Task: estimate the MS1 result for GaAl5P5N in P3m1.
Answer: average volume per atom 19 Å3/atom

Task: estimate the r2SCAN meta-GGA result for Ti5Ag3 in P4/mmm.
Answer: average volume per atom 17 Å3/atom

Task: estimate the r2SCAN meta-GGA result for NiCu15 in P-6m2.
Answer: average volume per atom 11 Å3/atom

Task: estimate the r2SCAN meta-GGA result for Cu3AsSe4 in P-43m (-3% strain applied along the [001] axis).
Answer: average volume per atom 21 Å3/atom

Task: estimate the DFT (PBEsol) result for ordered Sn0.375Ge0.625 in P-43m.
Answer: average volume per atom 27 Å3/atom

Task: estimate the optPBE-vdW result for AgCu3Au3In in P-6m2 (pressure: 6 GPa).
Answer: average volume per atom 16 Å3/atom

Q: What does SevenNet-l3i5 (machine-learned potential) give for CrGa12 in Im-3?
A: The average volume per atom is 18 Å3/atom.

Task: estimate the DFT (PBEsol) result for Cd5Zn2Se7 in R3m (+1.5% (0001) biaxial strain).
Answer: average volume per atom 27 Å3/atom

Q: What does HSE06 hybrid DFT give for HfGeN2O in Cc?
A: The average volume per atom is 17 Å3/atom.

Q: What does DFT (PBEsol) give for Na2AuGaF6 in C2/m (-1% (100) biaxial strain)?
A: The average volume per atom is 14 Å3/atom.

Task: estimate the r²SCAN+D3(BJ) result for HfZr2S5Te in P1.
Answer: average volume per atom 24 Å3/atom

Experimentally, unstrained CdO (Fm-3m) has a volume of 12.94 Å³/atom (diffraction).
Q: What does DFT-LDA give for CdO in Fm-3m (+1.5% uniaxial strain along [001])?
A: The average volume per atom is 13 Å3/atom.

Task: estimate the PBE+U result for Ag2Ni3TaO8 in R-3m.
Answer: average volume per atom 12 Å3/atom

Experimentally, Ba2Ti13O22 (Cmce) has a volume of 11.20 Å³/atom (diffraction).
Q: What does DFT (PBEsol) give for Ba2Ti13O22 in Cmce?
A: The average volume per atom is 11 Å3/atom.

Q: What does r2SCAN meta-GGA give for MnCo2Ge in Fm-3m (+1.5% biaxial strain in the (001) plane)?
A: The average volume per atom is 12 Å3/atom.

Q: What does SevenNet-0 (machine-learned potential) give for CoPd5 in P-6m2 (-0.8% biaxial strain in the (0001) plane)?
A: The average volume per atom is 15 Å3/atom.

Task: estimate the r2SCAN meta-GGA result for Sc4SnAsTe2 in P2/m.
Answer: average volume per atom 24 Å3/atom

Task: estimate the DFT-LDA result for CGa4Cl6O in R3m (pressure: 1 GPa).
Answer: average volume per atom 22 Å3/atom

Q: What does r2SCAN meta-GGA give for ordered Sn0.5Ge0.5Pb2 in P-3m1?
A: The average volume per atom is 37 Å3/atom.

Q: What does EAM (force field) give for Fe5CoPd6 in Immm?
A: The average volume per atom is 13 Å3/atom.

Task: estimate the rev-vdW-DF2 result for LuTeF in Cmcm.
Answer: average volume per atom 23 Å3/atom

Task: estimate the HSE06 hybrid DFT result for Sr2Au3Ag4 in Fmmm.
Answer: average volume per atom 22 Å3/atom

Experimentally, C26H16 (P-1) at ambient pressure has a volume of 9.36 Å³/atom (123 K, diffraction).
Task: estimate the DFT-LDA result for C26H16 in P-1 (at 1 GPa).
Answer: average volume per atom 8 Å3/atom

Q: What does optPBE-vdW give for In5AlP4Sb2 in Cm (-1% strain applied along the [010] axis)?
A: The average volume per atom is 29 Å3/atom.